rhombohedral Hg2Zn3Se2Te3 (R3m, #160) by M06-SX → computed minimum direct energy gap 0.377 eV
monoclinic InAl2PAs2 (Cm, #8) by HSE06 → computed minimum direct energy gap 2.026 eV
tetragonal K4Li4SeS3 (I4mm, #107) by PBEsol → electron effective mass m* 0.32 m_e
rhombohedral GeBiTe3 (R-3, #148), +1.5% strain applied along the [1-100] axis by HSE06+D3(BJ) → softest optical mode frequency at q = 0 (negative if unstable) 31.88 cm^-1
Cd2LaS3 (P-3m1) by PBEsol (remark: without LO-TO splitting) → highest Γ-point phonon frequency 261 cm^-1
tetragonal Ga5NP4 (I-4, #82) by GFN1-xTB (tight binding) → Hill-averaged shear modulus GH 40.44 GPa, VRH Young's modulus 102.0 GPa, C11 117.7 GPa, C12 43.86 GPa, C13 52.52 GPa, C33 108.4 GPa
monoclinic InAl4P2Sb3 (Cm, #8) by LDA (remark: doubtful: it includes the strain energy of another functional's geometry) → formation energy per atom -0.26 eV per atom
tetragonal Tl2MnSnS4 (I-42m, #121) by r2SCAN+rVV10 → max. atomic spin moment ms 4.376 μB
triclinic ordered Y2Se0.5S2.5 (P-1, #2) by r²SCAN → highest Gamma-point phonon wavenumber of the calculated cell 308.8 cm^-1, mixing energy relative to Y2Se3 and Y2S3 in the C2/c structure -4.067 meV atom⁻¹
NaLiCdSiS2Se2 (P1) by r2SCAN+D3(BJ) → computed E_gap 2.27 eV
cubic Ba2ZnSn (Fm-3m, #225) by HSE06 (remark: doubtful: the gap is so narrow that the bands may be crossed or inverted) → computed E_gap 0.12 eV
monoclinic Mg2Nb2S7 (C2/m, #12) by MS1 → formation energy per atom -0.97 eV per atom
monoclinic Li2Ba2ZrS5 (C2/m, #12), +1% biaxial strain parallel to (001), zero out-of-plane strain by GW (G0W0 from r2SCAN) → computed E_gap 2.39 eV
Sc2InGaN4 (R3m), +0.8% uniaxial strain along [0001] by PBEsol → mean strain normal to the load axis -0.150 %
HfO2 (Pca21), -3% uniaxial strain along [010] by vdW-DF → cell volume per atom 11.5 Å3/atom; vs measured: unstrained HfO2 (P21/c): volume 11.53 Å³/atom (diffraction)
tetragonal BeZnS2 (P-4m2, #115) by LAK → cell volume per atom 17.4 Å3/atom
monoclinic In5P2As2Sb (Cm, #8) by r²SCAN → formation energy per atom -0.34 eV per atom
SrAl2Ga2S7 (P-1) by LDA → computed E_gap 1.97 eV
trigonal CaVZnF6 (P312, #149), +3.6% biaxial strain parallel to (0001), zero out-of-plane strain by r²SCAN → softest optical mode frequency at q = 0 (negative if unstable) 125.9 cm^-1
monoclinic Bi2InTe3SeCl (Cm, #8) by MS-PBEl (remark: doubtful: it includes the strain energy of another functional's geometry) → mixing energy relative to Bi2InSe4Cl and Bi2InTe4Cl in the C2/m structure 2.667 meV atom⁻¹
tetragonal Sc4N3 (I4/mmm, #139) by r2SCAN+SOC → formation energy per atom -1.86 eV per atom
orthorhombic SrMgIn4Pd2 (Immm, #71) by r2SCAN+SOC → formation energy per atom -0.60 eV per atom
LaCu2Ge2 (I4/mmm) by SevenNet-0 (machine-learned potential) → cell volume per atom 18.4 Å3/atom
VRh (P4/mmm) by HISS+SOC → softest optical mode frequency at q = 0 (negative if unstable) 190.9 cm^-1